DFT results

formula; symmetry; case; theory; result; experiment
1T-hafnium ditelluride; -; -; r²SCAN+rVV10; "intraband plasma frequency for a-axis polarisation 1.37 eV; plasma frequency along the b axis 1.37 eV; ω_p (E ∥ c) 0.51 eV; highest Drude plasma frequency along any direction 1.37 eV"; -
brownmillerite barium indate; -; -; DFT-HSE06; "n-type Fermi surface complexity factor N_v*K* from HSE06 1; HSE06 conduction-band effective mass in the light-mass direction 0.27 mₑ; HSE06 electron effective mass along the heaviest direction 0.31 mₑ; minimum vertical separation between the two lowest conduction bands near the CBM (HSE06) 2.51 eV; assured HSE06 conduction-band complexity factor 1; assured electron density-of-states effective mass (HSE06) 0.29 mₑ"; -
hafnium indium nitride Hf₃InN; Cmcm; -; DFT-r2SCAN; net spin moment 0.00 μB per atom; -
intermetallic CeNi; Cmcm; -; DFT-r2SCAN; formation energy from the elements -0.26 eV atom⁻¹; formation enthalpy = -60.6 kJ/mol (CrB type)
AgIn2Se4; I-4; -; r²SCAN+rVV10; formation energy from the elements -0.43 eV atom⁻¹; -
intermetallic LaMg₂Ni₉; R3̄m; -; DFT-r2SCAN; bulk modulus B 140 GPa; -
copper cadmium aluminum sulfide CuCdAlS₃; Cm; -; TASK; theoretical smallest vertical gap minus fundamental gap at the TASK level 0.01 eV; -
holmium vanadium carbide Ho₂V₂C₃; C2/m; (201̄)-oriented surface; DFT-r2SCAN; surface formation energy 1.97 J/m^2; -
Tl₆Si₂O₇; P3̄; (112̄0)-oriented surface; DFT-r2SCAN; surface formation energy 0.21 J/m^2; -
Heusler Pd₂ZrAl; -; -; r²SCAN, from the Fermi surface; average plasma frequency ω_p 4.69 eV; -
CdGa₄P₄S; R3m; -; MPB, on r²SCAN with the gap of HSE06; minimum center-to-center spacing of two waveguides at a wavelength of 1550 nm 1289 nm; -
Cu₂CdGeTe₃S; Cm; -; DFT-HSE06; theoretical smallest valence-to-conduction band separation at the same k-point 0.82 eV; -
intermetallic Mn₂Pd₆Cu; P4₂/mnm; (001)-oriented surface; r²SCAN+rVV10; surface formation energy 2.02 J/m^2; -
Ce2Ni3ZnSi4; P-4m2; -; DFT-r2SCAN; average volume per atom 15.9 A^3/atom; -
silver aluminum telluride (AgAlTe₂); I4̄2d; -; a fit to the RPA's screening (on r²SCAN's bands); screening wavenumber 1.15 Å⁻¹; -
SrHfN2; P4/nmm; -; DFT-r2SCAN; net spin moment 0.00 μB per atom; -
tetraindium triselenide (In₄Se₃); Pnnm; temperature: 300; DFT-PBEsol; "largest eigenvalue of the κ_l tensor at room temperature (Peierls–Boltzmann equation, DFT-PBEsol) 0.95 W/m·K; PBEsol-BTE mean phonon thermal conductivity at room temperature neglecting phonon-isotope scattering 0.65 W/m·K; relative contribution of four-phonon processes to the scattering of heat-carrying modes at room temperature, from the Boltzmann transport equation with the PBEsol functional 17.0 %; PBEsol BTE phonon MFP at 50% thermal conductivity accumulation at room temperature 15.6 nm; PBEsol lattice thermal conductivity κ_a at room temperature from the Peierls–Boltzmann equation 0.52 W/m·K; lattice thermal conductivity along the b axis at room temperature from the Boltzmann transport equation with PBEsol 0.46 W/m·K"; thermal conductivity = 0.84 W/(m K) (polycrystal, 323 K, less the electrons' part, laser flash)
La₄O₄S₃; Amm2; (001)-oriented surface; DFT-r2SCAN; surface formation energy 0.88 J/m^2; -
scandium cobalt carbide ScCo₃C; Pm3̄m; (110)-oriented surface; DFT-r2SCAN; vacuum work function 3.96 eV; -
scandium indium oxide ScInO₃; P6₃cm; -; DFT-r2SCAN; "κ_L along the highest-κ direction at room temperature (r2SCAN, BTE) 3.65 W/m·K; r2SCAN isotope effect P = (κ_pure − κ_nat)/κ_nat on the lattice thermal conductivity at room temperature 0.56 %"; -
dysprosium thallium sulfide Dy₃TlS; Pnma; (111)-oriented surface; r²SCAN+rVV10; vacuum work function 3.02 eV; -
CaSc₉ZrO₁₅(BO₃); P6₃/m; -; DFT-r2SCAN; net spin moment 0.00 μB per atom; -
SiSe; C2/m; -; DFT-HSE06; theoretical smallest valence-to-conduction band separation at the same k-point 0.67 eV; -
CaVP₂O₇; P1̄; -; r²SCAN+U; net spin moment 0.00 μB per atom; -
intermetallic Gd₅Bi₃; P6₃/mcm; -; DFT-r2SCAN; "mass per unit volume 9.71 g cm⁻³; E_compound − E_competing phases 4 meV atom⁻¹; atomisation energy per atom 4.25 eV atom⁻¹; DOS at E_F 0.38 per eV per atom"; -
In2AsP; P-4m2; -; r²SCAN+rVV10; theoretical Kane energy at the minimum direct band gap 13.89 eV; -
K₂MgZrMo₄O₁₆; C2/m; -; DFT-HSE06; theoretical E_g^SOC 4.62 eV; -
copper metavanadate (CuV₂O₆); P1̄; -; derived from Berry phases for the Born charges (r²SCAN); largest principal component of the Born dynamical charge on vanadium 6.10 e; -
Mg₂SnSiAs₄; I4̄; -; DFT-r2SCAN; formation energy from the elements -0.42 eV atom⁻¹; -
C14 Laves phase Mg₂Cu₃Si; -; -; DFT-r2SCAN; highest zone-centre vibrational wavenumber excluding the longitudinal-optical (LO) shift 371 1/cm; -
scandium hafnium nitride ScHf₄N₄; I4/m; -; Eliashberg theory (on r²SCAN's linear response, with PBEsol's spin-orbit correction); "coherence length ξ of the defect-free superconductor 57 nm; product λ⟨ω²⟩ of EPC constant and mean square phonon frequency in r2SCAN, with any SOC correction 1137 meV²; logarithmic average phonon frequency ω_log in r2SCAN, including any spin-orbit correction 29.1 meV"; -
BaCuScS3; Cmcm; -; DFT-r2SCAN; average volume per atom 21.4 A^3/atom; -